- GaSb$_{3}$O$_{6}$ [P$\bar{1}$, triclinic]: DFT-r2SCAN bulk modulus 30 GPa
- lanthanum copper nickel oxide La$_{8}$CuNi$_{3}$O$_{16}$ [C2/m, monoclinic], element: O: r2SCAN+U formation energy of a surface O vacancy 3.34 eV
- barium arsenide Ba$_{2}$As [R3m, rhombohedral]: r2SCAN+rVV10 mean atomic volume 49.6 Å³/atom [experiment: Ba2As (I4/mmm): volume = 38.07 Å³/atom (diffraction)]
- copper tin iodide Cu$_{19}$Sn$_{20}$I [R$\bar{3}$m, rhombohedral]: r2SCAN+rVV10 ΔH$_{f}$ -0.01 eV per atom